DFT results

Zn<sub>4</sub>InGaO<sub>7</sub> in P6<sub>3</sub>/mmc, #194 ((0001)-plane biaxial strain: -1.2%) was studied in DFT-PBEsol (remark: doubtful), where its total (electronic + ionic) dielectric constant equals 11.0.
KSrBiI<sub>6</sub> in P312, #149 (constrained to the KCaBiI<sub>6</sub> lattice) was studied in DFT (r2SCAN), where its mean high-frequency relative permittivity equals 3.828, its n<sub>avg</sub> (long-wavelength limit, mean over directions) equals 1.956 and its double refraction (n<sub>e</sub> − n<sub>o</sub>) equals -0.077.
Within rVV10, AlBiSe in P2<sub>1</sub>/m, #11 is found to have a mean atomic volume of 30.7 Å³ per atom.
Within DFT (LDA), half-Heusler HfRhBi is found to have a reciprocal of the direction-averaged inverse hole effective mass of 0.266 m0, a modulus of rigidity (Hill average) of 58.36 GPa, a VRH Young's modulus of 155.0 GPa, a second-order elastic constant C<sub>11</sub> of 229.9 GPa and a second-order elastic constant C<sub>12</sub> of 110.3 GPa.
Cs2AuH5 in I4mm was studied in PBEsol+D3, where its calculated band-gap energy equals 1.18 eV.
Within DFT (r2SCAN), Ta4Au in I4/m (-1% biaxial strain in the (110) plane) (remark: without LO-TO splitting) is found to have a highest phonon wavenumber at q = 0 (without LO–TO splitting) of 186 cm^-1.
D019 Fe<sub>3</sub>Ga in P6<sub>3</sub>/mmc, #194 was studied in WC, where its calculated band-gap energy equals 0.00 eV.
ZrPtIn<sub>5</sub> in P4/mmm, #123 was studied in r2SCAN+SOC, where its density of states within about 0.2 eV of the Fermi energy equals 0.399 states/eV per atom.
Within B3LYP, LuMoO<sub>4</sub>I in C2/m, #12 (remark: without LO-TO splitting) is found to have a highest phonon wavenumber at q = 0 (without LO–TO splitting) of 954 cm^-1.
Within DFT-PBEsol, ZnCd4S2Se3 in R3m (-1% biaxial strain in the (0001) plane) (remark: without LO-TO splitting) is found to have a highest phonon wavenumber at q = 0 (without LO–TO splitting) of 295 cm^-1.
Within DFT-PBEsol, Ga2PAs in P3m1 is found to have a mean atomic volume of 21.3 Å³ per atom.
Within DFT (r2SCAN), LiNaAl<sub>2</sub>S<sub>4</sub> in I-4, #82 (remark: doubtful: two programs disagree under PBEsol) is found to have a reciprocal of the direction-averaged inverse hole effective mass of 1.948 m0.
Within PBEsol on HSE06 bands with spin–orbit coupling, Sc<sub>3</sub>AlN<sub>4</sub> in Cmmm, #65 ((001)-plane biaxial strain: -0.5%) is found to have a 300 K electron mobility averaged over x, y and z of 758.2 cm²/Vs, an electron mobility (strain-plane average, 300 K) of 646.9 cm²/Vs, an electron drift mobility at 300 K, perpendicular to the strain plane of 980.9 cm²/Vs, a directionally averaged hole mobility at 300 K of 465.1 cm²/Vs, a mean in-plane hole mobility at 300 K (plane of strain) of 493.4 cm²/Vs and a μ<sub>h</sub>,⊥ (⊥ to strained plane, T = 300 K) of 408.7 cm²/Vs.
wurtzite-derived Zn<sub>2</sub>PN<sub>3</sub> (+2% uniaxial strain parallel to [100]) was studied in DFT (r2SCAN), where its unit-cell parameter a equals 9.515 Å, its b lattice parameter equals 5.412 Å, its unit-cell parameter c equals 4.913 Å, its ρ<sub>calc</sub> equals 5.349 g/cm³, its avg. NN distance r<sub>NN</sub> equals 1.761 Å and its min. P–1NN distance equals 1.618 Å. In experiments on Zn2PN3 (Cmc21), a = 9.418, b = 5.44, c = 4.948 Å (powder X-ray diffraction, on the paper's own axes).
Within MACE-MPA-0+D3(BJ) (machine-learned potential), BeZn<sub>3</sub>O<sub>4</sub> in P-4m2, #115 is found to have a modulus of rigidity (Hill average) of 52.20 GPa, a VRH Young's modulus of 140.0 GPa, a second-order elastic constant C<sub>11</sub> of 232.2 GPa, a second-order elastic constant C<sub>12</sub> of 67.88 GPa, a second-order elastic constant C<sub>13</sub> of 130.1 GPa and a second-order elastic constant C<sub>33</sub> of 203.7 GPa.
Within hybrid DFT (HSE06), Ga5BSb6 in Pmm2 is found to have a calculated minimum direct energy gap of 0.687 eV.
Within r2SCAN+D3(BJ)-ATM, Ba<sub>2</sub>AlTaO<sub>6</sub> in Fm-3m, #225 is found to have a total (electronic + ionic) dielectric constant of 23.3.
AlB<sub>2</sub>N<sub>3</sub> in P-4m2, #115 ((001)-plane biaxial strain: +0.5%) was studied in DFT (r2SCAN), where its calculated band-gap energy equals 2.90 eV.
Pb4SnSe2Te3 in R3m was studied in DFT-PBEsol, where its lowest ω<sub>opt</sub>(Γ) (< 0 if imaginary) equals 32.20 cm^-1.
TaRh<sub>2</sub> in Cmmm, #65 was studied in PET-OMAD-S (machine-learned potential) (remark: without LO-TO splitting), where its highest phonon wavenumber at q = 0 (without LO–TO splitting) equals 225 cm^-1.
Cs<sub>4</sub>Na<sub>2</sub>Li<sub>2</sub>TeSe<sub>3</sub> in Fmm2, #42 was studied in PET-OMat-S (machine-learned potential), where its heat of formation equals -1.10 eV atom⁻¹.
Within WC, Y3Cd2Ag in P4/mmm is found to have a density of states within about 0.2 eV of the Fermi energy of 0.962 states/eV per atom.
Within DFT (r2SCAN), ZnIn<sub>2</sub>SnAs<sub>4</sub> in I-42m, #121 is found to have a heat of formation of -0.32 eV atom⁻¹.
CaB<sub>2</sub>GeO<sub>6</sub> in R-3, #148 was studied in G0W0+BSE, where its electron–hole binding energy of the lowest direct excitonic state equals 0.952 eV, its optical gap (lowest bright exciton) equals 7.034 eV and its RI at 589 nm (incl. excitons) equals 1.775.
Within DFT-PBEsol, Sr<sub>2</sub>PN in Cm, #8 (remark: doubtful: the cell and its end members may not have kept one structure) is found to have an enthalpy of mixing ΔH<sub>mix</sub> from the C2/m end members SrN and SrP of 99.55 meV per atom.
Ta5Al in Cmmm was studied in DFT-PBEsol, where its speed of sound (longitudinal, polycrystalline) equals 4.305 km/s, its speed of sound (shear waves, polycrystal) equals 2.058 km/s and its Debye temperature (elastic) equals 266.4 K.
CsRbH<sub>2</sub> in R3m, #160 was studied in optB88-vdW (remark: without LO-TO splitting), where its highest phonon wavenumber at q = 0 (without LO–TO splitting) equals 761 cm^-1.
RbNaHgF<sub>6</sub> in P312, #149 was studied in WC, where its mean atomic volume equals 19.7 Å³ per atom.
Within DFT (r2SCAN), Ba2Al2O5 in I-42m is found to have a heat of formation of -3.05 eV atom⁻¹.
PbSi<sub>5</sub>C<sub>6</sub> in Pmm2, #25 was studied in DFT (LDA), where its speed of sound (shear waves, polycrystal) equals 5.545 km/s and its Debye temperature (elastic) equals 814.3 K.
Cs<sub>2</sub>Pb<sub>2</sub>O<sub>3</sub> in I2<sub>1</sub>3, #199 was studied in vdW-DF3-opt2, where its calculated band-gap energy equals 1.66 eV.
TlGaSSe in R3m, #160 was studied in r2SCAN+D3(BJ), where its mean atomic volume equals 25.6 Å³ per atom.